Computed values

## lithium aluminum telluride (Li$_5$AlTe$_4$) [P2$_1$/m]
PBE+D3 results
mean atomic volume: 22.9 Å³/atom

## europium lutetium oxide (EuLu$_2$O$_4$) [Pnma]
r2SCAN meta-GGA results
mean atomic volume: 13.8 Å³/atom

## Ba$_2$Au(PO$_4$)$_2$ [C2/m]
r2SCAN meta-GGA results
mean atomic volume: 16.7 Å³/atom

## RuAsPo [P2$_1$/c]
r2SCAN meta-GGA results
mean atomic volume: 21.2 Å³/atom

## Th2O3I2 [P-3m1]
r2SCAN+rVV10 results
mean atomic volume: 23.5 Å³/atom

## L12 NbRu$_3$ [Pm$\bar{3}$m]
r2SCAN meta-GGA results
mean atomic volume: 14.5 Å³/atom

## titanium chromium silicide (Ti$_4$CrSi$_3$) [I4/mcm]
r2SCAN meta-GGA results
mean atomic volume: 14.5 Å³/atom

## potassium cobalt scandium sulfide (KCo$_2$ScS$_4$) [P$\bar{3}$m1]
r2SCAN meta-GGA results
mean atomic volume: 20.7 Å³/atom

## lithium chromium sulfide (LiCr$_5$S$_8$) [C2/m]
r2SCAN meta-GGA results
mean atomic volume: 17.2 Å³/atom

## cerium hafnium cobalt boride (CeHfCo$_6$B$_4$) [P6/mmm], spin-unpolarized
r2SCAN meta-GGA results
mean atomic volume: 10.5 Å³/atom

## rubidium iron fluoride (Rb$_2$FeF$_4$) [I4/mmm]
HSE06 hybrid DFT results
mean atomic volume: 17.7 Å³/atom

## ordered CsI$_{0.25}$Cl$_{0.75}$ [P4/mmm]
r2SCAN+rVV10 results
mean atomic volume: 37.1 Å³/atom

## GdMg4CuAg4 [P4/m]
r2SCAN meta-GGA results
mean atomic volume: 18.9 Å³/atom

## potassium copper sulfide (KCu$_3$S$_2$) [P$\bar{3}$m1]
r2SCAN meta-GGA results
mean atomic volume: 23.3 Å³/atom
lab value: KCu3S2 (C2/m): volume 18.23 Å³/atom (diffraction)

## hexagonal RbMnCl3 [P63/mmc]
r2SCAN+rVV10 results
mean atomic volume: 25.3 Å³/atom

## niobium osmium boride (Nb$_4$Os$_2$B$_3$) [Pmma]
r2SCAN meta-GGA results
mean atomic volume: 12.8 Å³/atom

## potassium gold silicide (K$_2$Au$_3$Si$_2$) [R$\bar{3}$m]
r2SCAN meta-GGA results
mean atomic volume: 26.4 Å³/atom

## Rb3Bi2Br9 [R3]
r2SCAN meta-GGA results
mean atomic volume: 41.7 Å³/atom

## potassium sodium thallium oxide (K$_2$Na$_3$TlO$_4$) [P2$_1$/m]
r2SCAN meta-GGA results
mean atomic volume: 16.6 Å³/atom

## sodium bismuth oxide (NaBiO$_2$) [Fdd2]
r2SCAN+rVV10 results
mean atomic volume: 15.0 Å³/atom
lab value: NaBiO2 (C2/c): volume 15.60 Å³/atom (diffraction)

## Co$_2$GeO$_4$ [Imma]
r2SCAN+U results
mean atomic volume: 10.1 Å³/atom

## Sc3HfGeSi7 [Pmm2]
r2SCAN meta-GGA results
mean atomic volume: 16.8 Å³/atom

## lithium nickel tin oxide (LiNiSnO$_4$) [Imma]
r2SCAN meta-GGA results
mean atomic volume: 10.9 Å³/atom

## barium gold fluoride (BaAuF$_7$) [P$\bar{1}$]
r2SCAN meta-GGA results
mean atomic volume: 14.6 Å³/atom

## rubidium osmium chloride (RbOsCl$_6$) [R$\bar{3}$]
r2SCAN+rVV10 results
mean atomic volume: 25.9 Å³/atom

## RbCo2F6 [F-43m]
r2SCAN+U results
mean atomic volume: 14.1 Å³/atom

## sodium osmium germanide (NaOsGe$_4$) [I4/mcm], spin-unpolarized
r2SCAN meta-GGA results
mean atomic volume: 19.8 Å³/atom

## intermetallic K$_8$LaMn [C2/m]
r2SCAN meta-GGA results
mean atomic volume: 65.1 Å³/atom

## thallium vanadium oxide (TlV$_4$O$_{10}$) [C2/m]
r2SCAN meta-GGA results
mean atomic volume: 13.5 Å³/atom
lab value: volume 13.49 Å³/atom (diffraction)

## cesium zirconium chloride (CsZrCl$_3$) [P6$_3$/mmc]
r2SCAN+rVV10 results
mean atomic volume: 28.3 Å³/atom

## ordered Rb$_{1.5}$Na$_{0.5}$BeF$_4$ [P$\bar{3}$m1]
r2SCAN meta-GGA results
mean atomic volume: 15.1 Å³/atom
lab value: volume 15.75 Å³/atom (diffraction)

## Lu2O3 [C2/m]
DFT (PBE) results
mean atomic volume: 15.5 Å³/atom
lab value: Lu2O3 (I213): volume 13.94 Å³/atom (diffraction)